Simulation summary

According to G0W0@r2SCAN, SiO2 (silica) (Ama2, #40) has a least direct gap by G0W0 from r2SCAN of 9.68 eV and an excess of the least direct gap over the band gap by G0W0 from r2SCAN of 0.00 eV. Measurements on SiO2 (P42/mnm) find an optical gap of 8.75 eV (single crystal, 290 K, optical absorption threshold). According to G0W0@r2SCAN, Al3BC (P6_3/mmc, #194) has a least direct gap by G0W0 from r2SCAN of 2.39 eV and an excess of the least direct gap over the band gap by G0W0 from r2SCAN of 1.31 eV. According to G0W0@r2SCAN, elpasolite dipotassium sodium hexafluoroaluminate has a least direct gap by G0W0 from r2SCAN of 12.34 eV and an excess of the least direct gap over the band gap by G0W0 from r2SCAN of 0.00 eV. At the G0W0@r2SCAN level, InBaLiSb2 (I-4m2, #119) (start: r²SCAN) shows a least direct gap by G0W0 from r2SCAN of 0.69 eV and an excess of the least direct gap over the band gap by G0W0 from r2SCAN of 0.09 eV. According to G0W0@r2SCAN, BaBeF4 (barium tetrafluoroberyllate) (I4_1/a, #88) has a least direct gap by G0W0 from r2SCAN of 12.23 eV and an excess of the least direct gap over the band gap by G0W0 from r2SCAN of 0.09 eV. At the G0W0@r2SCAN level, AuInSe2 (Pccm) (start: r²SCAN) shows a least direct gap by G0W0 from r2SCAN of 2.76 eV and an excess of the least direct gap over the band gap by G0W0 from r2SCAN of 0.62 eV. At the G0W0@r2SCAN level, Ca2GeO4 (Pnma) (start: r²SCAN) shows a least direct gap by G0W0 from r2SCAN of 6.61 eV and an excess of the least direct gap over the band gap by G0W0 from r2SCAN of 0.14 eV. At the G0W0@r2SCAN level, MgBr2·9H2O (C2/c, #15) shows a least direct gap by G0W0 from r2SCAN of 7.90 eV and an excess of the least direct gap over the band gap by G0W0 from r2SCAN of 0.02 eV.